Simulation summary

Ga₃Rh₃Ti₃V₂W (space group Imm2)
functional: DFT (LDA)
total magnetic moment per atom: 0.54 Bohr magnetons per atom

AsHgLiMg (space group F4̄3m)
functional: DFT-PBEsol
shear modulus (VRH average): 25.52 GPa
VRH Young's modulus: 66.05 GPa
elastic stiffness c11: 108.1 GPa
elastic stiffness c12: 26.24 GPa
elastic stiffness c44: 18.41 GPa
VRH Poisson's ratio: 0.294

BiF₆K₃ (space group R3)
functional: vdW-DF-cx
average electron effective mass: 1.67 m0

AgTi (space group P3̄m1), 2 + 2 superlattice
functional: rMS-RPBEl
mean atomic volume: 17.4 A^3/atom
measured: AgTi (P4/mmm): volume = 17.17 Å³/atom (diffraction)

CoFeGe₂Sc (space group I4̄m2), -2.25% biaxial strain in the (001) plane, other dimensions held
functional: DFT (r2SCAN)
average nearest-neighbor distance: 2.393 Å
minimum first-shell distance around Co: 2.255 Å
longest Co–neighbour distance in the first coordination sphere: 2.255 Å

Al₂Ca₂Se₅ (space group P3̄m1)
functional: M06-SX
calculated E_g: 2.07 eV

BaIn₂ (space group Imma), -1.5% biaxial strain in the (001) plane
functional: MACE-MPA-0 (machine-learned potential)
lowest optical phonon frequency at Γ (imaginary shown as negative): 51.84 cm⁻¹

Ga4PAs3 (space group P3m1)
functional: HISS
calculated minimum direct band gap: 1.803 eV
measured: Ga4PAs3 (alloy, F-43m): band gap = 1.72 eV (film, photoluminescence)

O₄SiSr₂ (space group Fddd)
functional: r2SCAN+D3(BJ)-ATM
one-third of the trace of the high-frequency dielectric tensor: 2.914
polarization-averaged long-wavelength refractive index: 1.707
measured: O4SiSr2 (P21/c): refractive index = 1.732 (at 589 nm, middle principal value, immersion)

BiCoIn₂Sn (space group P3m1)
functional: LDA (VWN)
DOS within ~0.2 eV of E_F: 0.614 states/eV per atom

AlCl₄Hg₂In (space group Cm)
functional: mTASK
calculated minimum direct band gap: 2.165 eV

CdLiO₄V (space group Cmcm), at 5 GPa
functional: HSE06+BSE
binding energy of the lowest Q = 0 exciton: 1.033 eV
lowest bright exciton energy: 3.764 eV
RI at 589 nm (incl. excitons): 2.108

Ag2ZnIn (space group R3m)
functional: WC
DOS within ~0.2 eV of E_F: 0.315 states/eV per atom
average Fermi velocity: 11.06 10⁵ m/s

Mo₂Ti₂Zr (space group R3̄m)
functional: DFT-PBEsol
K_0: 153 GPa

Cu₄PtTi (space group F4̄3m), +1.5% shear strain between [110] and [001]
functional: hybrid DFT (HSE06)
calculated E_g: 0.00 eV

AsO₄Sb (space group I4₁md)
functional: HISS
calculated E_g: 3.02 eV

PtRu (space group P4/mmm)
functional: vdW-DF3-opt2
DOS within ~0.2 eV of E_F: 1.383 states/eV per atom
average Fermi velocity: 4.719 10⁵ m/s

LiBrF2 (space group P63/mmc)
functional: r2SCAN+D3(BJ)
directionally averaged hole effective mass (harmonic mean): 0.937 m0

Al₂InTi₃ (space group P4/mmm)
functional: PET-OMAD-S (machine-learned potential)
formation energy per atom: -0.34 eV/atom

ordered Mg₀.₆Zn₀.₄Se (space group I4̄m2)
functional: DFT-PBEsol
ε_s: 8.4

Au₂CuV (space group I4̄m2)
functional: DFT (r2SCAN)
remark: not the ground state
total magnetic moment per atom: 0.63 Bohr magnetons per atom

PtS₄Se₂Sn₂ (space group P3m1)
functional: rVV10
remark: doubtful: the gap is so narrow that the bands may be crossed or inverted
calculated E_g: 0.06 eV

ScBi3S6 (space group R-3)
functional: DFT (LDA)
average electron effective mass: 0.41 m0

IrLiS₂ (space group R3̄m)
functional: DFT-PBEsol
remark: without LO-TO splitting
highest optical phonon frequency at Γ: 339 cm⁻¹

AlAs (space group P4₂/mnm), -3.6% uniaxial strain along [110], other dimensions held
functional: hybrid DFT (HSE06)
calculated E_g: 1.92 eV
measured: unstrained AlAs (F-43m): band gap = 2.2 eV (0 K)

PbSe₂Te₂Zn₃ (space group Pm)
functional: PET-OMat-S (machine-learned potential)
formation energy per atom: -0.47 eV/atom

AgCCo₃ (space group Pm3̄m)
functional: HSEsol
remark: doubtful
shear modulus (VRH average): 98.11 GPa
VRH Young's modulus: 250.2 GPa
elastic stiffness c11: 353.3 GPa
elastic stiffness c12: 101.1 GPa
elastic stiffness c44: 82.88 GPa
VRH Poisson's ratio: 0.275

HfRuSc₄ (space group P4/mmm)
functional: DFT (r2SCAN)
mean atomic volume: 21.9 A^3/atom

O₄Pb₂Sn (space group P1), +4.5% biaxial strain in the (001) plane, other dimensions held
functional: hybrid DFT (HSE06)
calculated minimum direct band gap: 2.718 eV

Ga5AlN2P4 (space group P3m1), +1.6% biaxial strain in the (11-20) plane, other dimensions held
functional: PET-OMat-S+D3(BJ) (machine-learned potential)
lowest optical phonon frequency at Γ (imaginary shown as negative): 49.59 cm⁻¹

AlPd₂Zn (space group P4/mmm)
functional: DFT (r2SCAN)
(ρλ)_ab: 8.433 10⁻¹⁶ Ω m²
out-of-plane (c-axis) ρλ product: 8.439 10⁻¹⁶ Ω m²

AlNbNi₂ (space group P4/mmm)
functional: SevenNet-0 (machine-learned potential)
mean atomic volume: 13.1 A^3/atom